{"compound": "alpha-GeSe", "space_group": "Pnma", "system": "sheet, 2 layers", "method": "rev-vdW-DF2", "calculated band gap [eV]": 0.99, "experiment": "GeSe (Pnma): band gap 1.26 eV (nanostructure, 4 layers, diffuse reflectance)"}
{"compound": "Sb2SeTe2", "space_group": "R3m", "system": "isolated sheet, 3 layers thick", "method": "MACE-MPA-0+D3(BJ) (machine-learned potential)", "cleavage energy [J/m^2]": 0.51}
{"compound": "SrZn2AsSb", "space_group": "P3m1", "method": "DFT (PBEsol)", "a [Å]": 4.335, "length of lattice vector c [Å]": 7.418, "density ρ [g/cc]": 5.708, "mean nearest-neighbor separation [Å]": 2.706, "smallest interatomic separation [Å]": 2.584}
{"compound": "SiSe2", "system": "isolated sheet", "method": "PET-OMAD-S (machine-learned potential)", "ΔEf [eV/atom]": -0.41}